Simulation summary

| Formula | Symmetry | System | Method | Remark | Volume [Å³ per atom] | measured |
|---|---|---|---|---|---|---|
| Cd₂Mg₆S₅Te₃ | P3m1 | - | SevenNet-0 (machine-learned potential) | - | 27.7 | - |
| ScNb3C2P2 | P3m1 | -0.5% uniaxial strain along [1-100] | r2SCAN meta-GGA | - | 13.9 | - |
| Ti₃V₂N₄ | C2/m | 12 GPa | PET-MAD-S 1.6 (machine-learned potential) | - | 9.4 | - |
| YS₂ | P2₁/c | - | DFT (PBEsol) | - | 19.3 | - |
| PbGe₂SSe₂ | Imm2 | 2 GPa | r2SCAN meta-GGA | - | 23.7 | - |
| Cd₅Cu₃ | I4mm | - | r2SCAN meta-GGA | - | 17.1 | - |
| CePtSi | I4₁md | 4.5 GPa | r2SCAN+rVV10 | - | 19.9 | - |
| Ba₂SrS₃ | P-3m1 | - | DFT-LDA | - | 29.3 | - |
| Sr2CaNP | Imma | - | BLYP+D3 | - | 24.3 | - |
| Ni₂CuPb | Pmmn | - | r2SCAN meta-GGA | - | 13.8 | - |
| WFe2Ni | P4/mmm | - | MACE-MPA-0 (machine-learned potential) | - | 11.8 | - |
| CdCoO₂ | P4/nmm | - | DFT (PBEsol) | not the ground state | 11.2 | - |
| Zr2Co2Ag | P4/mbm | - | vdW-DF3-opt2 | - | 15.9 | - |
| RhBiSe | P2₁3 | - | HSE06 hybrid DFT | - | 20.8 | - |
| C₈H₁₂P₄ | P-1 | - | r2SCAN+rVV10 | - | 12.3 | - |
| AgGaSO | Pc | ordering with P1 symmetry, 50% of pairs unlike | r2SCAN meta-GGA | - | 17.2 | - |
| C₁₀H₈I₂N₂Ni | C2/c | - | rVV10 | - | 12.3 | - |
| BaPt | P6₃/mmc | - | PET-OMat-S (machine-learned potential) | - | 31.6 | volume = 30.01 Å³/atom (293 K, diffraction) |
| Cs₂KHS₂O₈ | C2/m | - | r2SCAN meta-GGA | - | 17.0 | - |
| RbLiPtF6 | P-31m | - | PET-MAD-S 1.6 (machine-learned potential) | - | 15.1 | - |
| Ba₃ZnN₂O | P4/mmm | - | DFT (PBEsol) | - | 21.6 | - |
| Pb₃In₂Zn₂P₄ | P-3m1 | - | r2SCAN meta-GGA | - | 23.1 | - |
| Pb₃HgTe₄ | P4/mmm | - | SCAN | - | 32.7 | - |
| Ge₃Si₃C₈ | R3m | - | MACE-MPA-0 (machine-learned potential) | - | 10.7 | - |